When NbZrCN [R3m] is calculated with MS1, the formation energy per atom is -1.1 eV atom⁻¹. We ran DFT-PBEsol on tetragonal ordered Mg₀.₅Cd₀.₅SiAs₂ [I-4, tetragonal] and found that its volume is 23 Å3/atom. When tetragonal BaCa₂PAs [P4mm, tetragonal] (on the lattice of BaCa2PSb) is calculated with DD-r²SCANH, the calculated VBM–CBM gap is 2.4 eV. When 4H-ZnS (+1.2% uniaxial strain along [11-20]) is calculated with PET-OMat-S (machine-learned potential), the κl,avg (300 K) is 25.18 W/mK, the in-plane (⊥ c) lattice thermal conductivity at room temperature is 26.11 W/mK, the lattice thermal conductivity parallel to c (300 K) is 23.31 W/mK and the direction-averaged lattice contribution to the thermal conductivity at room temperature with every element isotopically pure is 27.02 W/mK. Experimentally, unstrained ZnS (F-43m) has a thermal conductivity of 27 W/(m K) (300 K). Experimentally, unstrained ZnS (phase not stated) has a thermal conductivity of 0.26 W/(cm K) (300 K). Experimentally, unstrained ZnS (wurtzite, P63mc) has a thermal conductivity of 27 W/(m K) (in the basal plane). When triclinic Co₃Nb₂O₈ [P-1, triclinic] is calculated with hybrid DFT (HSE06), the largest single-site spin moment (m_max) is 2.696 Bohr magnetons. We ran DFT (r2SCAN) on tetragonal AuAlS₂ [P4₂/m, tetragonal] and found that its electron effective mass m* is 0.57 m_e. We ran DFT (r2SCAN) on rhombohedral CdSiF₆ [R-3, rhombohedral] (+2% biaxial strain in the (10-10) plane, other dimensions held) (remark: without LO-TO splitting) and found that its highest-frequency Γ mode without LO–TO splitting is 706 cm^-1. When monoclinic PbCu₂SiSe₂Te₂ [C2, monoclinic] is calculated with vdW-DF3-opt2, the calculated VBM–CBM gap is 0.7 eV. When monoclinic ordered In₀.₂₅Ga₀.₂₅Al₀.₅Sb₀.₇₅As₀.₂₅ [Cm, monoclinic] is calculated with DFT-PBEsol, the formation energy per atom is 0.0 eV atom⁻¹. We ran DFT-PBEsol on monoclinic Ca₂AlSbO₆ [C2/m, monoclinic] and found that its volume is 11 Å3/atom. When cubic ordered Y₃Sn₀.₅Ge₀.₅C [Fm-3m, cubic] is calculated with WC, the DOS within ~0.4 eV of EF is 0.413 states/eV per atom. When orthorhombic Zr₃Mo [Immm, orthorhombic] is calculated with DFT (r2SCAN) (remark: without LO-TO splitting), the highest-frequency Γ mode without LO–TO splitting is 191 cm^-1. We ran r²SCAN+D4 on Al4GaN5 [Immm] and found that its lowest Γ-point phonon frequency excluding acoustic modes (imaginary reported as negative) is 176.2 cm^-1, its mean electronic dielectric constant ε∞ is 5.119 and its isotropically averaged refractive index n(λ → ∞) is 2.263. When tetragonal SnGeSi₄ [I-4m2, tetragonal] is calculated with DFT (r2SCAN), the harmonic mean of the directional hole effective masses is 0.165 m_e. When cubic CaMnCr₄Se₈ [F-43m, cubic] (+1% uniaxial strain along [111], other dimensions held) is calculated with DFT (r2SCAN), the lowest Γ-point phonon frequency excluding acoustic modes (imaginary reported as negative) is 82.23 cm^-1. We ran DFT (r2SCAN) on rhombohedral SrAg₄Sb₂ [R-3m, rhombohedral] (+2% uniaxial strain along [11-20]) and found that its unit-cell edge length c is 25.27 Å, its mass density is 7.639 g/cc, its avg. NN distance rNN is 2.904 Å, its shortest Sr–X distance (X in the first shell) is 3.376 Å, its maximum first-shell bond length around strontium is 3.826 Å and its mean lateral strain ε_lat is -0.722 %. When unstrained SrAg4Sb2 (trigonal CaCu4P2-type, R-3m) is measured, a = 4.74, c = 25.029 Å (hexagonal setting, X-ray diffraction).